{"formula": "radium iron molybdenum oxide (Ra2FeMoO6)", "sg": "P6_3mc", "xc": "DFT (r2SCAN)", "V/N [Å³ per atom]": 14}
{"formula": "iron cobalt ruthenium germanide (FeCoRuGe)", "sg": "F-43m", "xc": "DFT-PBE", "V/N [Å³ per atom]": 13}
{"formula": "GdPt2Si2", "sg": "I4/mmm", "xc": "DFT (r2SCAN)", "V/N [Å³ per atom]": 17, "experimental value": "GdPt2Si2 (P4/nmm): volume = 17.17 Å³/atom (diffraction)"}
{"formula": "NaIO2F2", "sg": "Cmcm", "xc": "DFT-PBE", "V/N [Å³ per atom]": 17, "experimental value": "volume = 15.43 Å³/atom (293 K, diffraction)"}
{"formula": "sodium iron platinum oxide (Na3FePtO5)", "sg": "C2/m", "xc": "r²SCAN+U", "V/N [Å³ per atom]": 11}
{"formula": "Sr2PtN2", "sg": "I4/mmm", "xc": "DFT (r2SCAN)", "V/N [Å³ per atom]": 19}
{"formula": "Si3B4O12", "sg": "R3", "xc": "DFT (r2SCAN)", "V/N [Å³ per atom]": 26}
{"formula": "zinc cobalt oxide (ZnCo3O4)", "sg": "Pm", "xc": "r²SCAN+U", "V/N [Å³ per atom]": 12}
{"formula": "lithium silver nickel fluoride (LiAgNiF6)", "sg": "P4_2nm", "xc": "r²SCANh", "V/N [Å³ per atom]": 11}
{"formula": "thorium platinum arsenide (ThPtAs)", "sg": "P6_3/mmc", "xc": "DFT-PBE", "V/N [Å³ per atom]": 22}
{"formula": "Ba3MnSbF5", "sg": "P4/nmm", "xc": "DFT-PBEsol", "V/N [Å³ per atom]": 21}
{"formula": "Cs-Pd compound Cs2Pd", "sg": "Pnma", "case": "no spin", "xc": "r²SCAN+rVV10", "V/N [Å³ per atom]": 41}
{"formula": "Cs2KAlF6", "sg": "P1", "xc": "DFT (r2SCAN)", "V/N [Å³ per atom]": 18}
{"formula": "LuAuAl", "sg": "P-6m2", "xc": "DFT (r2SCAN)", "V/N [Å³ per atom]": 20}
{"formula": "Ac3NS3", "sg": "P6_3/m", "xc": "DFT (r2SCAN)", "V/N [Å³ per atom]": 31}
{"formula": "Sc3B2N4", "sg": "P-1", "xc": "DFT (r2SCAN)", "V/N [Å³ per atom]": 10}
{"formula": "Pt-Zn-Pb compound PtZnPb", "sg": "Pnma", "xc": "DFT (r2SCAN)", "V/N [Å³ per atom]": 19}
{"formula": "zinc sulfide (ZnS)", "sg": "R-3m", "xc": "r²SCAN+rVV10", "V/N [Å³ per atom]": 20, "experimental value": "ZnS (8-layer polytype, P63mc): volume = 19.71 Å³/atom (diffraction)"}
{"formula": "lithium titanium telluride (LiTiTe2)", "sg": "R3m", "xc": "r²SCAN+rVV10", "V/N [Å³ per atom]": 23}
{"formula": "Zr3Cu4Si4", "sg": "Immm", "xc": "DFT-PBE", "V/N [Å³ per atom]": 15}
{"formula": "Ce-Zn-Al compound CeZn6Al3", "sg": "P6/mmm", "xc": "DFT (r2SCAN)", "V/N [Å³ per atom]": 17}
{"formula": "molybdenum gallium boride (MoGaB)", "sg": "Cmmm", "xc": "DFT (r2SCAN)", "V/N [Å³ per atom]": 13}
{"formula": "niobium nickel boride (Nb3NiB3)", "sg": "Cmcm", "xc": "DFT-PBE", "V/N [Å³ per atom]": 11}
{"formula": "FeRh2O4(OH)", "sg": "Imm2", "xc": "r²SCAN+rVV10", "V/N [Å³ per atom]": 10}